First-principles data

[r2SCAN+rVV10] Fe5Ge2 [R-3m], (10-14) surface: work function = 4.4 eV
[r2SCAN+rVV10] IrZr4 [I4/m], (210) slab: work function = 4.1 eV
[DFT (r2SCAN)] PdSn2Yb [Cmcm]: elastic shear modulus = 28 GPa, elastic modulus = 73.5 GPa
[r2SCAN+rVV10] AsP3Si2Zn2 [C2], (210) slab: specific surface energy = 1.1 J/m²
[DFT (r2SCAN)] ZrW2 [Fd-3m], (331) surface: specific surface energy = 3.3 J/m²
[DFT (r2SCAN)] GaMn2V [P4/mmm]: largest atomic magnetic moment = 3.30 μB, μ_0M_s = 0.84 T, abs(P(EF)) = 66 %; vs experiment: GaMn2V (Fm-3m): ordered moment = -1.28 μB (for Mn, 295 K, neutron diffraction at room temperature), saturation moment per atom = 0.45 μB (polycrystal, 5 K, SQUID VSM magnetisation)
[r2SCAN+rVV10] LiMoS2 [P-1]: net magnetic moment μ = 0.0 μB per atom
[r2SCAN+U] F4FeNa [P21/c]: largest atomic magnetic moment = 4.02 μB, μ_0M_s = 0.00 T, E(lowest non-FM order) − E(FM) = -68 meV per magnetic atom
[DFT (r2SCAN)] B6Co2Gd [Immm], (110) slab: specific surface energy = 2.2 J/m²
[AFQMC on the volume (with the RPA's size correction)] O8Sc2WZr [I-4]: B_AFQMC = 159.5 GPa, V0 (AFQMC) = 10.93 Å^3/atom, AFQMC volume correction = -1.1 %
[hybrid DFT (HSE06)] Cs3BAs2 [C2/c]: calculated band gap = 2.3 eV; vs experiment: Cs3BAs2 (monoclinic): band gap = 1.8 eV (single crystal)
[r2SCAN+U+rVV10] Mg2VO3 [Immm]: formation energy per atom = -2.7 eV atom⁻¹
[DFT (r2SCAN)] nickeline (AsNi), (10-12) slab, non-spin-polarized: work function = 5.0 eV
[DFT (r2SCAN)] TbMnGe [Pnma] (remark: 4f moments left out): largest atomic magnetic moment = 3.85 μB, μ_0M_s = 0.00 T, abs(P(EF)) = 0.00 %, E(lowest non-FM order) − E(FM) = -83 meV per magnetic atom
[DFT (r2SCAN)] Ag2CdSSnTe3 [P1]: average volume per atom = 31 Å^3/atom
[AMSET (on r2SCAN's bands)] BPSi2 [I-42d]: electron mobility μn in the solar cell = 1296.2 cm²/(V s), μh in the photovoltaic cell = 1344.2 cm²/(V s)